compound & symmetry & system & functional & volume [Å³ per atom] & observed \\
\hline
Sc5YN6 & C2/m & +1% uniaxial strain along [100] & PBEsol & 12 & - \\
elpasolite Cs$_{2}$NaYCl$_{6}$ & - & - & PBEsol & 30 & volume = 30.97 Å³/atom (diffraction) \\
orthorhombic PbPd$_{3}$S$_{4}$ & Pmmm, no. 47 & - & MACE-MPA-0 (machine-learned potential) & 22 & - \\
TaCSi & Fdd2 & at 1.5 GPa & PBE & 12 & - \\
HfZr2SiO8 & Pm & - & r2SCAN & 11 & - \\
trigonal PbCdS$_{2}$ & P3m1, no. 156 & - & WC & 29 & - \\
rhombohedral ordered Hg$_{0.5}$Zn$_{0.5}$Te & R3m, no. 160 & - & PBE & 33 & - \\
trigonal ordered Ge$_{0.625}$Si$_{0.375}$ & P3m1, no. 156 & +1% [11$\bar{2}$0] uniaxial strain & PBE & 23 & - \\
trigonal In$_{2}$AlAsSb$_{2}$ & P3m1, no. 156 & - & PBEsol & 31 & - \\
rhombohedral Ta$_{3}$W$_{2}$C$_{5}$ & R$\bar{3}$m, no. 166 & at a pressure of 2 GPa & r2SCAN & 11 & - \\
monoclinic ordered Ga$_{0.5}$Al$_{0.5}$As & Cm, no. 8 & +1% (001) biaxial strain & r2SCAN & 23 & - \\
rock-salt HfC & Fm-3m & at 5 GPa & MACE-MPA-0 (machine-learned potential) & 12 & - \\
hexagonal Ag$_{3}$Cd & P6$_{3}$/mmc, no. 194 & -0.75% [0001] uniaxial strain & PBE & 18 & - \\
SrLi2Ga & R-3m & - & PET-OMat-S (machine-learned potential) & 25 & - \\
trigonal Co$_{2}$NiSi$_{6}$ & P$\bar{3}$m1, no. 164 & at a pressure of 6 GPa & optB88-vdW & 13 & - \\
rhombohedral Sb & R-3m & -0.75% uniaxial strain along [0001] & PET-OMat-S (machine-learned potential) & 32 & unstrained Sb (R-3m): volume = 29.96 Å³/atom (4 K, diffraction) \\
tetragonal SnZnO$_{2}$ & P4mm, no. 99 & - & LDA & 16 & - \\
rhombohedral ZrTi$_{2}$MoN$_{4}$ & R3m, no. 160 & at a pressure of 4.5 GPa & CHGNet 0.3.0 (machine-learned potential) & 10 & - \\
FeSi2 & Fm-3m & - & PBE & 13 & FeSi2 (P4/mmm): volume = 12.88 Å³/atom (diffraction) \\
melilite-type Sr$_{2}$MgSi$_{2}$O$_{7}$ & - & - & PBEsol & 14 & volume = 13.81 Å³/atom (293 K, diffraction) \\
orthorhombic ordered Ta$_{0.25}$Nb$_{0.75}$O$_{2}$ & Pmmm, no. 47 & -1% (010) biaxial strain & SevenNet-0 (machine-learned potential) & 12 & - \\
monoclinic BaMgTe$_{4}$ & P2$_{1}$/c, no. 14 & - & PBE & 37 & - \\
hexagonal MnS & P6$_{3}$/mmc, no. 194 & - & PBEsol & 13 & MnS (F-43m): volume = 21.95 Å³/atom (diffraction) \\
rhombohedral ScBi$_{2}$FeO$_{6}$ & R3, no. 146 & -1% (0001) biaxial strain & PBE & 13 & - \\
4H-SiC & P63mc & +0.5% biaxial strain in the (10-10) plane & Tersoff (force field) & 10 & unstrained SiC (R3m): volume = 10.33 Å³/atom (diffraction) \\
monoclinic Pb1 S1 Se1 Te2 Zn3 & Cm & - & r2SCAN+SOC & 27 & - \\
hexagonal Zr$_{3}$Si$_{3}$N$_{8}$ & P$\bar{6}$, no. 174 & +1.6% (0001) biaxial strain & PET-MAD-S 1.6 (machine-learned potential) & 14 & - \\
hexagonal PbGe & P6$_{3}$mc, no. 186 & - & LDA & 31 & - \\
monoclinic Ga$_{3}$Nb$_{3}$N$_{8}$ & Pm, no. 6 & - & PET-MAD-S 1.6 (machine-learned potential) & 14 & - \\
SnWS2Se2 & P-6m2 & - & PBE+D3(BJ) & 21 & - \\
cubic K$_{2}$SrNiN$_{6}$O$_{12}$ & Fm$\bar{3}$, no. 202 & at a pressure of 3 GPa & r2SCAN & 12 & K2SrNiN6O12 (Fm-3) at ambient pressure: volume = 13.18 Å³/atom (diffraction) \\
orthorhombic As$_{3}$N$_{5}$ & Imm2, no. 44 & +1.2% (100) biaxial strain & SevenNet-0 (machine-learned potential) & 12 & - \\